Compound	Symmetry	System	Theory	Volume per atom [Å^3/atom]	experiment
Ge3Si3N8	Pm, #6	biaxially strained by +1% in the (100) plane	PBE	12	-
C54 TiSi2	Fddd, #70	-	PBE	14	volume 14.14 Å³/atom (diffraction)
L12 TiPt3	Pm-3m	+2.4% biaxial strain in the (001) plane	PBEsol	15	unstrained TiPt3 (Pm-3m): volume 14.80 Å³/atom (diffraction)
TaZrSiGe	Pmm2, #25	-	LDA	17	-
AgNi	R-3m, #166	-	PET-OMat-S (machine-learned potential)	14	-
YPb3	Pm-3m	-	optB88-vdW	30	volume 28.05 Å³/atom (diffraction)
HfO2	P42/nmc, #137	-	MACE-MPA-0+D3(BJ) (machine-learned potential)	11	HfO2 (P21/c): volume 11.53 Å³/atom (diffraction)
2H-Ag	-	-	PBEsol	17	volume 17.81 Å³/atom (diffraction)
KCu3O2	R-3m	-	PBEsol	16	-
Zr3GeO8	P-43m, #215	-	LAK	11	Zr3GeO8 (I-42m): volume 10.91 Å³/atom (diffraction)
PbRe6GeC2	P4/mmm, #123	-	PBE	14	-
InAu4Sb	F-43m, #216	8 GPa	SevenNet-0 (machine-learned potential)	20	-